ThMnSi2 (Cmcm) was studied in r²SCAN, where its maximum on-site magnetic moment equals 3.04 Bohr magnetons, its spontaneous magnetization equals 0.00 T, its abs((N_↑ − N_↓)/(N_↑ + N_↓)) at E_F equals 0.00 % and its lowest energy among non-FM spin configurations, referenced to FM equals -21 meV per magnetic atom.
RbIrS2 (R-3m) was studied in HSE, where its theoretical E_g (direct) equals 2.49 eV.
Within r²SCAN, Bi2CoZr6 (P-62m, hexagonal) is found to have a shear modulus of elasticity of 63 GPa and an elastic modulus (E) of 160 GPa.
Within HSE06, as a correction to r2SCAN, a (100)-oriented surface of LuAlO3 (lutetium orthoaluminate) (Pnma, orthorhombic) (remark: about 0.6 eV less on a face of like energy) is found to have an ionisation energy calculated with HSE06 of 7.80 eV and an electron affinity χ calculated with HSE06 of 0.04 eV.
A (001)-oriented surface of Ni7Co4Fe (P-1, triclinic) was studied in r²SCAN, where its workfunction equals 4.97 eV.
Interstitial Li in CdBe2Se3 (Fdd2) was studied in the study of a defect (r2SCAN, against HSE06's band edges), where its ΔH_f of the defect at E_F = E_VBM + E_g/2 in its most favorable growth limit equals 1.02 eV and its energy to form the interstitial from its elemental reservoir at a mid-gap Fermi level equals -0.36 eV.
Ga3CoEr2 (P63/mmc, hexagonal) was studied in r²SCAN, where its ΔE_f equals -0.64 eV per atom.
cubic perovskite strontium titanium oxide was studied in r²SCAN, where its cell volume per atom equals 11.9 Å^3/atom. In the lab, SrTiO3 (Pm-3m) shows a volume of 11.85 Å³/atom (diffraction).
Within r²SCAN, AlNiHf (P-62m, hexagonal) is found to have an incompressibility of 158 GPa.
Within r²SCAN, Ba7BiRu16O48 (P31m) is found to have a ΔE_f of -1.59 eV per atom.
Within r²SCAN, CdCu2GeTe2Se2 (C2, monoclinic) is found to have a cell volume per atom of 25.8 Å^3/atom.
The (0001) surface of InAlSe3 (P61) was studied in r2SCAN+rVV10 (remark: may be polar), where its specific surface energy equals 0.50 J m-2.
Ir2NbTi3 (Cmmm, orthorhombic) was studied in r²SCAN, where its surface energy of the most stable facet and termination equals 2.12 J m-2 and its WF of the most easily formed facet in its most stable termination equals 4.30 eV.
Within HSE, Ba18Sr35ZnO54 (P1) is found to have a theoretical electronic band gap of 4.14 eV.
Interstitial S in Cs2In2Sb3 (P21/c) was studied in the study of a defect (r2SCAN+rVV10, against HSE06's band edges), where its ΔH_f of the defect at E_F = E_VBM + E_g/2 in its most favorable growth limit equals 0.58 eV and its energy to form the interstitial from its elemental reservoir at a mid-gap Fermi level equals -0.95 eV.
Within r2SCAN+U, KGe2V3O9 (P63/mmc, hexagonal) is found to have a cell volume per atom of 13.7 Å^3/atom.
Within r2SCAN+U+rVV10, β-Mn2V2O7 (C2/m) is found to have a net magnetization of 0.91 μ_B/atom.
Within a calculation of effective masses (r2SCAN on HSE06+D3's structure, without spin-orbit coupling), Bi2Ga4S9 (P21/m) is found to have an energy separation between the highest and second-highest valence bands at the VBM k-point of 0.08 eV.
Al3Au2CuEr3 (P-62m, hexagonal) was studied in r²SCAN, where its v_F (rms) equals 4.87 10⁵ m/s.
Mn4Ce3Si4 (Immm, orthorhombic) was studied in r²SCAN, where its cell volume per atom equals 19.0 Å^3/atom.
A (100)-oriented surface of Ba4LiSb3O12 (Im-3m, cubic) was studied in r2SCAN+rVV10, where its χ (semilocal DFT) equals 1.81 eV and its IE (semilocal DFT) equals 4.30 eV.
MgTe (F-43m) was studied in the study of doping limits (r2SCAN, against HSE06's band edges), where its n-type doping limit below the conduction band minimum equals -0.12 eV, its p-type doping limit relative to the valence band maximum equals 0.23 eV and its larger of the doping-limit offsets E_C − E_lim(n) and E_lim(p) − E_V equals 0.23 eV.
Within r2SCAN+rVV10, YAgCd2 (Cmcm) is found to have a ΔE_f of -0.30 eV per atom.
Within r²SCAN, a (100)-oriented surface of CuPtCa2 (P21/m, monoclinic) is found to have a specific surface energy of 0.55 J m-2.